Simulation summary

Within revPBE, TaWMoP<sub>3</sub> [P3m1] (+3% [0001] uniaxial strain) (remark: doubtful: the k-mesh, or the interpolation on it, may be too coarse) is found to have a density of electronic states g(E) within roughly 0.2 eV on either side of the Fermi level of 0.424 states/eV per atom.

Within DFT (LDA), Hf<sub>3</sub>Mo<sub>3</sub>C<sub>2</sub>N<sub>4</sub> [P3m1] is found to have a heat of formation of -0.96 eV per atom.

W2Pt [Fm-3m] was studied in DFT-r2SCAN, where its calculated E<sub>gap</sub> equals 0.00 eV.

Within PBE+D3(BJ), HfPtSe<sub>4</sub> [P2/m] is found to have a heat of formation of -0.76 eV per atom.

A two-dimensional (2D) nanosheet of molybdenum diselenide (MoSe<sub>2</sub>) (in-plane ε<sub>xx</sub> = ε<sub>yy</sub> = +1%) was studied in Stillinger-Weber (force field), where its ΔE vs. the undeformed cell equals 2.629 meV/atom and its avg. in-plane σ<sub>2D</sub> (tension > 0) equals 1.298 N/m.

Pt2Ge [P63/mmc] was studied in DFT-PBEsol, where its volume equals 15.3 Å3/atom.

Within DFT-PBEsol, Ga2PSb [R3m] is found to have a wavenumber of the lowest-lying optical phonon at the Brillouin zone centre (negative if imaginary) of 54.49 cm^-1.

ZrRuNiSi<sub>2</sub> [I-4m2] was studied in PET-OMat-S (machine-learned potential), where its heat of formation equals -0.77 eV per atom.

YScInN<sub>3</sub> [I4mm] was studied in revPBE, where its volume equals 13.5 Å3/atom.

Within DFT-PBEsol, Cu<sub>2</sub>FCl [P4/mmm] (remark: doubtful) is found to have a density of electronic states g(E) within roughly 0.2 eV on either side of the Fermi level of 0.056 states/eV per atom.

NbC [P-6m2] was studied in PET-OMAD-S (machine-learned potential), where its compression modulus equals 261 GPa. Experimentally, NbC (Fm-3m) has a bulk modulus of 300 GPa (room-temperature experiment of Brown et al. 1966).

MoCu<sub>5</sub> [R-3c] (+3% equibiaxial strain in (0001)) was studied in DFT (LDA), where its lattice strain Δd/d<sub>0</sub> of the (0001) planes equals -2.722 %.